Calculated properties

| formula | space group | case | experiment | functional | remark | result |
|---|---|---|---|---|---|---|
| Ba₂ScNbO₆ | P4/mmm, no. 123 | - | - | rSCAN | - | calculated band gap 0.84 eV |
| ScSbTe₃ | C2/m, no. 12 | - | - | r²SCAN+D3(BJ)-ATM | doubtful: the gap is so narrow that the bands may be crossed or inverted | calculated band gap 0.14 eV |
| InGaAsN | I2₁2₁2₁, no. 24 | - | - | SevenNet-l3i5 (machine-learned potential) | - | bulk modulus B 72 GPa |
| H2PbCo2As2O10 | C2/m | - | - | LDA | - | V/N 10.4 Å^3/atom |
| PtPdSe₂S₂ | - | freestanding sheet, +1.6% in-plane biaxial strain | - | PBE | - | hole eff. mass (directional harmonic avg.) 1.576 mₑ; E(ε) − E(0) 5.205 meV atom⁻¹; average in-plane stress σ2D (+ tensile, − compressive) 2.116 N/m |
| alpha-iron(III) oxide | - | FM | Fe2O3 (α (hematite), R-3c): saturation moment per atom 0.002 μB (in a saturating field, along perpendicular to [111], weak ferromagnetic moment of canted antiferromagnet) | PBEsol | - | magnetic moment per atom 0.40 μ_B/atom |
| SnZn₂O₃ | Cm, no. 8 | - | - | SevenNet-0 (machine-learned potential) | - | formation energy from the elements -1.29 eV per atom |
| Ti₂GeO₆ | C222, no. 21 | - | - | PBE+U | - | calculated Eg^dir 3.773 eV |
| VPt₂Te₆ | C2/m, no. 12 | - | - | LDA | - | calculated band gap 0.00 eV |
| GaAl2PAs2 | P3m1 | -1.2% biaxial strain in the (0001) plane | - | PET-MAD-S 1.6 (machine-learned potential) | - | E(ε) − E(0) 3.347 meV atom⁻¹; average of the two in-plane principal stresses (tension taken as positive) -2.048 GPa |
| Ru₂AsS | Pmm2, no. 25 | 15 GPa | - | PBEsol+SOC | - | N(E) within ~0.2 eV of EF 0.520 states/eV per atom; average Fermi velocity 3.751 10⁵ m/s |
| CdMg2ZnS3Se | Cm | -1.2% biaxial strain in the (001) plane | - | LDA | - | calculated band gap 1.86 eV |
| MoSeTe | - | freestanding sheet | - | LDA | - | ionisation energy 5.31 eV |
| HfMnGe | P6̄2m, no. 189 | - | - | vdW-DF-cx | - | magnetic moment per atom 0.65 μ_B/atom |
| PbCl2 | - | sheet, +1.5% biaxial strain in its plane | - | PBEsol | - | mean nearest-neighbor separation 2.902 Å; geometric thickness (center to center of the outermost atoms) 2.900 Å; smallest first-neighbour distance of lead 2.902 Å; distance from Pb to its farthest first-shell neighbor 2.902 Å |
| ordered Cs₀.₅Rb₀.₅Cl | P3̄m1, no. 164 | under biaxial strain of +2% in the (0001) plane | - | PBEsol | - | wavenumber of the lowest-lying optical phonon at the Brillouin zone centre (negative if imaginary) 43.09 cm-1; average high-frequency dielectric constant 2.433 |
| B3 aluminum phosphide | - | - | - | LDA | - | V/N 20.0 Å^3/atom |
| Pb2ZrTiO6 | P4mm | +0.75% uniaxial strain along [100] | - | PBEsol | - | cell parameter along the c axis 8.371 Å; D_calc 8.044 g/cm^3; mean nearest-neighbor separation 2.063 Å; smallest first-neighbour distance of zirconium 1.959 Å; distance from Zr to its farthest first-shell neighbor 2.058 Å; avg. transverse strain εT -0.292 % |
| Cu2In2Se3S | C2 | +1.6% uniaxial strain along [010] | - | PBE | - | distance from Cu to its farthest first-shell neighbor 2.464 Å |
| Li₃LaBi₂ | P3̄m1, no. 164 | - | - | r²SCAN0 | - | calculated band gap 1.06 eV |
| Ga₂AlAs₃ | Imm2, no. 44 | lattice parameters set to Ga₂AlP₃ values | - | PBE | - | wavenumber of the lowest-lying optical phonon at the Brillouin zone centre (negative if imaginary) 65.51 cm-1 |
| hexagonal La2O3 | P-3m1 | +3% uniaxial strain along [11-20] | - | PBEsol | - | avg. transverse strain εT -1.152 % |
| PdAuSn₈ | C222, no. 21 | ε_[010] = -0.8%, uniaxial | - | PBEsol | - | V/N 24.2 Å^3/atom |
| Sr₂PbNbO₆ | Fm3̄m, no. 225 | - | - | LDA | - | N(E) within ~0.2 eV of EF 0.181 states/eV per atom |
| rutile tin dioxide | P4₂/mnm, no. 136 | under biaxial strain of +1.5% in the (001) plane | unstrained SnO2 (P42/mnm): electron mass 0.3 m_e (density-of-states) | LAK | - | electron effective mass 0.21 mₑ |
| gaspéite (nickel carbonate) | - | under biaxial strain of +1% in the (0001) plane | unstrained NiCO3 (R-3c): density 4.4 g/cm³; unstrained NiCO3 (calcite type, R-3c): a = 4.612, c = 14.735 Å | r2SCAN | - | a-axis lattice constant 4.643 Å; cell parameter along the c axis 14.48 Å; D_calc 4.375 g/cm^3; mean nearest-neighbor separation 1.449 Å; smallest first-neighbour distance of carbon 1.292 Å; distance from C to its farthest first-shell neighbor 1.292 Å |
| Ga₂Al₅As₇ | C2, no. 5 | C2-type order, 43% pairs of dissimilar atoms | - | PBE | doubtful: it includes the strain energy of another functional's geometry | formation energy from the elements -0.46 eV per atom |
| H2YGaO4 | Pm | -3% biaxial strain in the (001) plane, other dimensions held | - | PBE | - | E(ε) − E(0) 17.35 meV atom⁻¹; average of the two in-plane principal stresses (tension taken as positive) -9.458 GPa |
| Y₆ScGaN₈ | P2/m, no. 10 | (001)-plane biaxial strain: +2.4%, cell clamped out of plane | - | PBEsol | doubtful: the gap is so narrow that the bands may be inverted | hole eff. mass (directional harmonic avg.) 0.374 mₑ |
| GeS₂ (germanium disulfide) | - | freestanding sheet | - | PBE | without LO-TO splitting | top zone-centre optical mode 454 cm-1 |
| ordered Al₀.₅In₀.₅N | P4/mmm, no. 123 | - | - | PBEsol | - | formation energy from the elements -0.35 eV per atom |
| chalcopyrite AGSe | - | - | volume 24.26 Å³/atom (diffraction) | CHGNet 0.3.0 (machine-learned potential) | - | V/N 25.8 Å^3/atom |